[DFT-r2SCAN] half-Heusler MgNiBi (F-43m): magnetic moment = 0.00 μB per atom
[r2SCAN+rVV10] AcMoBO6 (P21): formation energy = -2.89 eV per atom
[r2SCAN+U] NiZrCl6 (R-3): density = 3.24 g/cm³
[r2SCAN+rVV10] Cs2PdF4 (P42/mnm): shear modulus = 7.7 GPa, Young's modulus = 20.5 GPa
[DFT-r2SCAN] BaLaAlO4 (I4mm): volume = 13.6 Å³ per atom
[DFT-r2SCAN] Sr4Ti2Ge3O10 (C2/m): volume = 13.2 Å³ per atom
[r2SCAN+U+rVV10] FeBrCl (Pmn21): formation energy = -0.99 eV per atom
[DFT-r2SCAN] Sc2Sb (P4/nmm): bulk modulus = 77 GPa
[r2SCAN+rVV10] CsAg3TiS4 (P-43m) (remark: without LO-TO splitting): highest zone-center phonon = 432 cm⁻¹
[DFT-r2SCAN] IrSbS (Pca21): volume = 18.7 Å³ per atom; vs lab value: volume = 18.23 Å³/atom (diffraction)
[DFT-PBE] Ba5(BO3)2Te2 (P-6m2): density = 4.24 g/cm³, energy above competing phases = 111 meV/atom, cohesive energy = 5.46 eV/atom
[DFT-r2SCAN] Ca2Al3O6 (I-43m): formation energy = -3.16 eV per atom
[DFT-r2SCAN] tricopper silicide (I4/mmm): shear modulus = 66 GPa, Young's modulus = 176 GPa
[r2SCANh] TaBO4 (I41/a): formation energy = -2.74 eV per atom
[DFT-PBE] KPbLuF6 (P-6): volume = 14.6 Å³ per atom
[DFT-r2SCAN] La2Ag2Zn (P4/mbm): magnetic moment = 0.00 μB per atom